Within PET-MAD-S 1.6 (machine-learned potential), Ti₃Ir₂RhIn₃ in P-62m is found to have a formation energy of -0.57 eV per atom. The (100) surface plane of NiBi (nickel bismuthide) in Cmcm (3.7 Å film) was studied in DFT-r2SCAN, where its surface energy equals 0.47 J/m². Within HSE06+D3, an atomically thin sheet of ordered Sr₀.₅Ca₀.₅I₂ in P2/m (2 layers) is found to have an electron affinity of 2.46 eV. Within r2SCAN+rVV10, a neutral Sr vacancy (V_{Sr}) in SrCuMnSe₃ in P2₁/m (24-atom cell, from the pure elements) (remark: doubtful: it includes the strain energy of another functional's geometry) is found to have a formation energy of 5.00 eV. The (10-11) surface of hexagonal diamond Si in P63/mmc (7.3 Å film, hydrogen-capped) was studied in PET-MAD-S 1.6 (machine-learned potential), where its surface energy relative to the bulk and H2 molecules equals 0.387 J/m². A neutral Sc self-interstitial (Scᵢ) in Sc₂Sn₃Bi in I4₁/amd (24-atom cell, from the pure elements) was studied in MACE-MPA-0 (machine-learned potential), where its formation energy equals 1.87 eV. SrZnO₂ (strontium zincate) in R-3m was studied in DFT-HSE06, where its computed widest gap near the Fermi level equals 3.812 eV and its computed gap between filled and empty levels equals 3.812 eV. In experiments on SrZnO2 (Pnma), the band gap is 3.95 eV (nanostructure, optical absorption edge). TaWO₄(100) in Pmn2₁ (8.3 Å film) was studied in DFT (LDA), where its work function equals 3.85 eV. Within DFT-r2SCAN, a Sn-for-Sc substitution (Sn_{Sc}) in Sc₆MoO₁₂ in R-3 (1 in 18) is found to have a net spin moment of the cell of 1 μB and a largest spin moment on one atom of 0.581 μB. Within DFT-HSE06, Cs2SbSnH in P-1 is found to have a computed widest gap near the Fermi level of 0.984 eV and a computed gap between filled and empty levels of 0.984 eV. ordered In₀.₅Ga₀.₅As in Pmc2₁ was studied in DFT-PBEsol, where its computed band gap equals 0.00 eV. Experiment gives In0.5Ga0.5As (alloy, F-43m) a band gap of 0.81 eV. A (100) thin film of Th₂NSbO (about 10 Å thick, with Zr for the outermost Th) was studied in DFT-HSE06, where its computed band gap equals 0.00 eV. Within DFT-r2SCAN, Y substituting for Am in a sheet of AmOBr (12.5% Y) (remark: doubtful) is found to have a work function of 5.25 eV. A neutral Au vacancy (V_{Au}) in AuIn in P2₁/m (24-atom cell) was studied in SCAN+rVV10, where its density of states within about 0.4 eV of the Fermi level equals 0.312 states/eV per atom. CaMg₂Rh in Pnma was studied in DFT-PBEsol, where its density of states within about 0.4 eV of the Fermi level equals 0.484 states/eV per atom. Within PET-OMAD-S (machine-learned potential), CaPdAgZn in R3m is found to have a shear modulus (Hill average) of 25.13 GPa, a Young's modulus (Hill average) of 65.03 GPa, an elastic constant C11 of 124.8 GPa, an elastic constant C12 of 60.36 GPa, an elastic constant C13 of 24.88 GPa and an elastic constant C33 of 57.16 GPa.